At the hybrid DFT (HSE06) level, BaNb4O6 (space group P4/mmm) shows a DOS near E_F (about ±0.4 eV) of 0.153 states/eV per atom. According to DFT (LDA), HfMn₂Zn₃ intermetallic (space group P4/mmm) has a DOS near E_F (about ±0.4 eV) of 0.705 states/eV per atom and a maximum local spin moment of 3.049 μB. According to DFT (LDA), the tin carbide Sn₉C₇ (space group P3m1) has a DOS near E_F (about ±0.4 eV) of 0.278 states/eV per atom. At the DFT (r2SCAN) level, the potassium tantalum aluminum oxide K₂TaAlO₆ (space group P4/mmm) (67% unlike-species pairs, P4/mmm ordering) shows a DOS near E_F (about ±0.4 eV) of 0.637 states/eV per atom and an energy per atom referenced to the Fm3̄m atomic arrangement of 18.29 meV/atom. According to rVV10, the hafnium platinum bismuth antimonide Hf₄Pt₄BiSb₃ (space group Fmm2) has a DOS near E_F (about ±0.4 eV) of 0.646 states/eV per atom. At the DFT (r2SCAN) level, orthorhombic dichromium boride (ε_[100] = +4.5%, uniaxial) (remark: doubtful: the average over energy may be far from the value at the Fermi level itself, and can even change the other way) shows a DOS near E_F (about ±0.4 eV) of 0.766 states/eV per atom. According to DFT-PBEsol, Y₄CoRh₅Sn₄ intermetallic (space group Pm) (keeping the Sc₄CoRh₅Sn₄ lattice) (remark: doubtful: the average over energy may be far from the value at the Fermi level itself, and can even change the other way) has a DOS near E_F (about ±0.4 eV) of 0.549 states/eV per atom. According to DFT-PBEsol, MnAuLi intermetallic (space group I4mm) (up-up-down spin configuration) has a DOS near E_F (about ±0.4 eV) of 0.541 states/eV per atom, a spin polarisation near the Fermi level of -11.70 %, a maximum local spin moment of 3.914 μB and a ΔE vs. the calculation with initially parallel spins of 54.79 meV per Mn atom. At the rev-vdW-DF2 level, ordered GeS₀.₄Se₁.₆ (space group C2/m) (keeping the Sn₅S₂Se₈ lattice) shows a DOS near E_F (about ±0.4 eV) of 0.434 states/eV per atom. According to BLYP, Ba₂SrY₃Ag₃Al₃ (space group Imm2) (keeping the Ba₂SrY₃Ag₃In₃ lattice) has a DOS near E_F (about ±0.4 eV) of 0.772 states/eV per atom. According to DFT (r2SCAN), the silver copper gallium sulfide AgCu₂GaS₄ (space group Pmn2₁) (ε_[001] = -2%, uniaxial) has a DOS near E_F (about ±0.4 eV) of 0.672 states/eV per atom, an energy difference ΔE with respect to the unstrained lattice of 2.374 meV/atom and a σ (uniaxial, tension positive) of -1.975 GPa. At the DFT-PBEsol level, In₄Al₃As₄Bi₃ (space group R3m) (keeping the In₄Al₃As₄Sb₃ lattice) shows a DOS near E_F (about ±0.4 eV) of 0.130 states/eV per atom. According to DFT (r2SCAN), RuNi₁₂Ga₃ intermetallic (space group P4/mmm) has a DOS near E_F (about ±0.4 eV) of 0.731 states/eV per atom, a spin polarisation near the Fermi level of -34.90 % and a maximum local spin moment of 1.571 μB. At the PBEsol+SOC level, the titanium chromium selenide Ti₃CrSe₈ (space group P3̄m1) shows a DOS near E_F (about ±0.4 eV) of 0.378 states/eV per atom, a maximum local spin moment of 2.623 μB and a highest atom-resolved orbital moment m_L in absolute value of 0.019 μB. According to DFT (r2SCAN), W₄ReMo₃Sn₄ intermetallic (space group Amm2) (+1.5% (100) biaxial strain, out-of-plane dimension fixed) has a DOS near E_F (about ±0.4 eV) of 0.412 states/eV per atom, an energy difference ΔE with respect to the unstrained lattice of 10.23 meV/atom and an avg. in-plane stress (+ = tension) of 5.383 GPa. According to TM, the tantalum niobium tungsten selenide Ta₂NbWSe₈ (space group Pmm2) (+4.5% (010) biaxial strain, out-of-plane dimension fixed) has a DOS near E_F (about ±0.4 eV) of 0.607 states/eV per atom. According to DFT-PBEsol, the calcium titanium oxide CaTi₂O₄ (space group Cmcm) (+0.5% (001) biaxial strain) has a DOS near E_F (about ±0.4 eV) of 0.425 states/eV per atom, an energy difference ΔE with respect to the unstrained lattice of 0.557 meV/atom and an avg. in-plane stress (+ = tension) of 1.738 GPa. According to BLYP, the hafnium iron germanide HfFe₆Ge₆ (space group P6/mmm) (-2.4% (101̄0) biaxial strain) has a DOS near E_F (about ±0.4 eV) of 0.945 states/eV per atom, a spin polarisation near the Fermi level of -39.99 % and a maximum local spin moment of 1.396 μB. Experiment gives unstrained HfFe6Ge6 (P6/mmm) an ordered moment of 1.9 μB (for Fe, powder neutron diffraction at low temperature). At the rVV10 level, tantalum ditelluride (TaTe₂) (space group Pa3̄) shows a DOS near E_F (about ±0.4 eV) of 1.295 states/eV per atom and an E − E_1T of 353.9 meV/atom. At the DFT-PBEsol level, Si8Ge3C3Sn2 (space group Pm) (at 4.5 GPa) shows a DOS near E_F (about ±0.4 eV) of 0.150 states/eV per atom. According to optPBE-vdW, Nb₃Si₅C₈ (space group P3m1) (pressurized to 9 GPa) has a DOS near E_F (about ±0.4 eV) of 0.366 states/eV per atom. At the r2SCAN+SOC level, Ga₇P₂Bi₄Sb (space group R3m) shows a DOS near E_F (about ±0.4 eV) of 0.098 states/eV per atom. At the DFT-PBEsol level, Au₂FeGeSe₄ (space group Pmn2₁) (remark: not the ground state) shows a DOS near E_F (about ±0.4 eV) of 0.495 states/eV per atom, a spin polarisation near the Fermi level of -44.38 % and a maximum local spin moment of 2.923 μB. According to DFT-PBEsol, Ti₂Ru₂CoCuAl₂ (space group P4̄m2) (67% unlike-species pairs, P4̄m2 ordering) has a DOS near E_F (about ±0.4 eV) of 0.406 states/eV per atom and an E_rel (reference: P4̄m2 ordering, 100% unlike pairs) of -24.94 meV/atom. At the DFT-PBEsol level, PtGeNiSi₃ (space group Pm) shows a DOS near E_F (about ±0.4 eV) of 0.303 states/eV per atom. At the vdW-DF3-opt1 level, Ta₂Pd₂GeSi (space group Pmc2₁) shows a DOS near E_F (about ±0.4 eV) of 0.529 states/eV per atom. According to DFT (r2SCAN), MgMnSn (space group P4/nmm) (spins ferromagnetic) has a DOS near E_F (about ±0.4 eV) of 0.473 states/eV per atom, a spin polarisation near the Fermi level of -20.53 % and a maximum local spin moment of 3.499 μB. According to DFT-PBEsol, Ta2Co12AlGa (space group I4/mmm) has a DOS near E_F (about ±0.4 eV) of 1.227 states/eV per atom, a spin polarisation near the Fermi level of -57.29 % and a maximum local spin moment of 1.500 μB. According to HSE12s, Co₅Al₆ intermetallic (space group Immm) (ε_[100] = +1.6%, uniaxial) has a DOS near E_F (about ±0.4 eV) of 0.249 states/eV per atom, an energy difference ΔE with respect to the unstrained lattice of 3.201 meV/atom and a σ (uniaxial, tension positive) of 5.368 GPa. According to vdW-DF-C09, Ti2NbNi3Cu3Al3 (space group Imm2) has a DOS near E_F (about ±0.4 eV) of 0.386 states/eV per atom. According to DFT (LDA), Nb₂CrFe₃ intermetallic (space group P6₃/mmc) has a DOS near E_F (about ±0.4 eV) of 1.435 states/eV per atom, a spin polarisation near the Fermi level of -7.58 % and a maximum local spin moment of 0.456 μB. According to hybrid DFT (HSE06), LaYRh₂In₄ intermetallic (space group C2/m) (pressurized to 4.5 GPa) has a DOS near E_F (about ±0.4 eV) of 0.379 states/eV per atom.